Calculated properties

formula & symmetry & measured & theory & remark & result \\
\hline
ordered HfSn$_{0.5}$Ge$_{0.5}$O$_4$ & Cmmm, orthorhombic & - & r²SCAN+rVV10 & - & theoretical min. direct gap 2.569 eV \\
copper antimonide Cu$_4$Sb & I4/m, tetragonal & - & MACE-MPA-0 (machine-learned potential) & - & bulk elastic modulus 107 GPa \\
zirconium tungsten oxide ZrWO$_4$ & Pc, monoclinic & - & DFT-r2SCAN & - & density of states N(E) averaged over approximately E$_F$ ± 0.4 eV 0.346 states/eV per atom \\
Nb$_4$WC$_2$N$_3$ & P$\bar{6}$m2, hexagonal & - & MACE-MPA-0 (machine-learned potential) & - & lowest zone-centre optic mode frequency (negative when imaginary) 71.14 1/cm \\
YTaN2 & P63/mmc & - & DFT-PBEsol & without LO-TO splitting & highest phonon wavenumber at q = 0 (without LO–TO splitting) 659 1/cm \\
In$_2$Al$_3$N$_2$Sb$_3$ & R3m, rhombohedral & - & DFT-r2SCAN & - & ρ$_{calc}$ 5.048 g/cm3; average nearest-neighbor distance ⟨d$_{NN}$⟩ 2.301 angstrom; lattice parameter along the a axis 3.973 angstrom; c 50.81 angstrom; mean N-site bond distance (CN = 4) 2.257 angstrom \\
SC16 GaAs & Pa-3 & GaAs (F-43m): volume = 22.59 Å³/atom (diffraction) & PET-MAD-S 1.6 (machine-learned potential) & - & volume 21.1 Å^3/atom \\
intermetallic TiCoBi & F$\bar{4}$3m, cubic & - & DFT-HSE06 & - & lowest zone-centre optic mode frequency (negative when imaginary) 211.8 1/cm \\